Calculated properties

- lanthanum manganese silicide LaMn2Si2 (space group I4/mmm, tetragonal): PBEsol density 6.149 g cm⁻³, average nearest-neighbor distance ⟨d_NN⟩ 2.505 angstrom, unit-cell edge length a 3.961 angstrom, lattice constant c 10.50 angstrom, average distance from the La site to its 16 nearest neighbors 3.199 angstrom [experimental value: a = 4.114, c = 10.611 Å (diffraction)]
- titanium vanadium palladium germanide Ti2VPd3Ge3 (space group Amm2, orthorhombic): r2SCAN (remark: not the ground state; doubtful) density 8.276 g cm⁻³, average nearest-neighbor distance ⟨d_NN⟩ 2.536 angstrom, unit-cell edge length a 3.712 angstrom, cell parameter along the b axis 11.30 angstrom, lattice constant c 6.539 angstrom, average distance from the V site to its 11 nearest neighbors 2.834 angstrom
- Ba2NbSnO6 (space group Fm-3m): r2SCAN density 6.477 g cm⁻³, average nearest-neighbor distance ⟨d_NN⟩ 2.214 angstrom, unit-cell edge length a 8.421 angstrom, average distance from the Nb site to its 6 nearest neighbors 1.995 angstrom
- AuAt (space group F-43m, cubic): r2SCAN density 9.200 g cm⁻³, average nearest-neighbor distance ⟨d_NN⟩ 2.879 angstrom, unit-cell edge length a 6.648 angstrom, average distance from the Au site to its 4 nearest neighbors 2.879 angstrom
- LiAgIn2Se3S (space group P1, triclinic): HSE06 density 4.825 g cm⁻³, average nearest-neighbor distance ⟨d_NN⟩ 2.519 angstrom, unit-cell edge length a 5.988 angstrom, cell parameter along the b axis 6.055 angstrom, lattice constant c 7.193 angstrom, S–neighbour distance averaged over the 4 closest atoms 2.496 angstrom
- AlPS2TeSe (space group P1, triclinic), 1/1 superlattice: r2SCAN density 3.368 g cm⁻³, average nearest-neighbor distance ⟨d_NN⟩ 2.194 angstrom, unit-cell edge length a 5.842 angstrom, cell parameter along the b axis 5.994 angstrom, lattice constant c 6.039 angstrom, Se–neighbour distance averaged over the 2 closest atoms 2.324 angstrom
- zirconium boride Zr3B4 (space group Immm, orthorhombic): r2SCAN density 6.195 g cm⁻³, average nearest-neighbor distance ⟨d_NN⟩ 2.149 angstrom, unit-cell edge length a 3.212 angstrom, cell parameter along the b axis 3.553 angstrom, lattice constant c 14.89 angstrom, average Zr-site bond length (first coordination sphere) 2.576 angstrom
- intermetallic CsCd2 (space group Imma, orthorhombic): r2SCAN density 5.330 g cm⁻³, unit-cell edge length a 5.511 angstrom, cell parameter along the b axis 9.183 angstrom